DFT results

1. I2Sb (C2/m, No. 12): r²SCAN+D3(BJ) volume 39.9 Å³/atom
2. Cl3Si (R-3, No. 148), -1.6% (0001) biaxial strain: HSE06+D3 volume 30.6 Å³/atom
3. WMo3VC5 (Amm2): r²SCAN volume 10.2 Å³/atom
4. Ca3Ga2Ru2Sr (Cm, No. 8): GGA-PBEsol volume 28.6 Å³/atom
5. Ir3O8Ru (Immm, No. 71), uniaxially strained by +3% along [100]: PET-MAD-S 1.6 (machine-learned potential) volume 10.7 Å³/atom
6. Ba2FeO6Ru (P4/mmm, No. 123), P4/mmm ordering, 67% unlike pairs: GGA-PBEsol (remark: doubtful) volume 12.3 Å³/atom
7. Rh7Tl (Fm-3m, No. 225): GGA-PBEsol volume 14.3 Å³/atom
8. C7H13Cl2N (P212121, No. 19), external pressure of 0.5 GPa: PET-OMAD-S+D3(BJ) (machine-learned potential) volume 8.5 Å³/atom; vs expt.: C7H13Cl2N (P212121) at ambient pressure: volume 9.96 Å³/atom (293 K, diffraction)
9. Ag2Al2NiRh (P4mm, No. 99), external pressure of 5 GPa: GGA-PBEsol volume 13.7 Å³/atom
10. Mg2PdAl (P4/mmm): mBEEF volume 16.7 Å³/atom
11. PSb2Te4 (R-3m, No. 166): r²SCAN+rVV10 volume 29.4 Å³/atom
12. La6YSe8 (Fm-3m): GGA-PBEsol volume 28.6 Å³/atom
13. CGa2Mn2Sc2 (C2/m, No. 12), external pressure of 20 GPa: LDA volume 12.4 Å³/atom
14. B2 PuSb: TM volume 25.5 Å³/atom; vs expt.: PuSb (Fm-3m): volume 30.15 Å³/atom (diffraction)
15. CaCuTiH6 (F-43m): GGA-PBEsol volume 10.6 Å³/atom
16. PbS (Cmcm, No. 63), external pressure of 4 GPa: r²SCAN+rVV10 volume 23.9 Å³/atom; vs expt.: PbS (Fm-3m) at ambient pressure: volume 26.06 Å³/atom (250 K, diffraction)
17. InIrSr (Pnma, No. 62): r²SCAN volume 23.8 Å³/atom
18. Hg2PoTe (P4/mmm, No. 123): r²SCAN+SOC volume 29.7 Å³/atom
19. N2Sr3 (P-3m1, No. 164): r²SCAN volume 25.3 Å³/atom
20. Al6AsN5 (Cm, No. 8): r²SCAN volume 12.0 Å³/atom
21. Pb4SSe2Te (C2/m, No. 12): GGA-PBEsol volume 28.9 Å³/atom
22. Hg2Zn3Se2STe2 (P1), Cm order with 46% unlike pairs: Stillinger-Weber (force field) volume 26.3 Å³/atom
23. InRuScTi (P4mm, No. 99): PET-MAD-S 1.6 (machine-learned potential) volume 18.4 Å³/atom
24. GaIr2Ti (I4/mmm, No. 139), uniaxially strained by -1% along [001]: GGA-PBEsol volume 14.1 Å³/atom